Simulation summary

Task: estimate the SevenNet-0 (machine-learned potential) result for TiSe2O6 (space group #14) ((100) plane strained biaxially by +3%) (remark: without LO-TO splitting).
Answer: highest zone-center phonon frequency 848 cm⁻¹

Q: What does WC give for Ta6AsP5 (space group P-62m) (+3% uniaxial strain along [0001])?
A: The calculated band gap is 0.00 eV.

Task: estimate the GGA-PBE result for rutile TaO2.
Answer: volume 11.9 Å³ per atom
In experiments on TaO2 (I41/a), the volume is 11.31 Å³/atom (diffraction).

Q: What does DFT-LDA give for AuCu3-type YIn3?
A: The density of states within about 0.2 eV of the Fermi level is 0.467 states/eV per atom, the shear modulus (Hill average) is 32.30 GPa, the Young's modulus (Hill average) is 84.12 GPa, the elastic constant C11 is 111.1 GPa, the elastic constant C12 is 50.78 GPa and the elastic constant C44 is 33.81 GPa.

Task: estimate the r²SCAN+D3(BJ)-ATM result for YScSi2O7 (space group #5) (remark: doubtful).
Answer: hole mass (harmonic mean over directions) 2.322 m_e

Q: What does PET-MAD-S 1.6 (machine-learned potential) give for Li2VNbO6 (space group R3)?
A: The volume is 10.0 Å³ per atom.

Q: What does GFN1-xTB (tight binding) give for WSSe (space group #187)?
A: The volume is 17.9 Å³ per atom.

Task: estimate the DFT-LDA result for ReAu2Cl6 (space group #148) (remark: not the ground state).
Answer: largest spin moment on one atom 0.549 μB

Task: estimate the GGA-PBEsol result for Mo3Ru3Al5 (space group #8) ((001) plane strained biaxially by +1.2%).
Answer: volume 14.7 Å³ per atom

Q: What does GGA-PBE give for Pb3Hg2ZnTe6 (space group P3m1)?
A: The hole mass (harmonic mean over directions) is 0.222 m_e.

Q: What does MACE-MPA-0 (machine-learned potential) give for TiCrAlC (space group #186)?
A: The volume is 12.4 Å³ per atom.

Q: What does GGA-PBE give for ZrTiO4 (space group #119) ((001) plane strained biaxially by +3%)?
A: The lowest optical phonon at the zone centre (negative if imaginary) is -260.3 cm⁻¹ and the mean electronic relative permittivity is 5.660.

Q: What does PBE+U give for Ca3ZnCrO6 (space group #167)?
A: The largest spin moment on one atom is 1.990 μB.

Q: What does r²SCAN give for InSbSe3 (space group #160) (at 8 GPa)?
A: The lattice constant a is 3.937 Å, the lattice constant c is 25.21 Å, the density is 6.970 g/cm³, the mean distance to the nearest neighbour is 2.713 Å and the mean distance from the In site to its 6 nearest neighbours is 2.836 Å.
In the lab, InSbSe3 (α, orthorhombic) at ambient pressure shows a density of 6.07 g/cm³.

Q: What does PET-MAD-S 1.6 (machine-learned potential) give for Y3Sc2AlN6 (space group Cm)?
A: The lowest optical phonon at the zone centre (negative if imaginary) is 111.8 cm⁻¹.

Q: What does PET-MAD-S 1.6 (machine-learned potential) give for a freestanding sheet of SnSb2Te4 (uniaxially strained in-plane by +6%, normal to a shortest lattice vector)?
A: The energy relative to the unstrained cell is 13.20 meV/atom and the uniaxial stress, positive in tension is 3.004 N/m.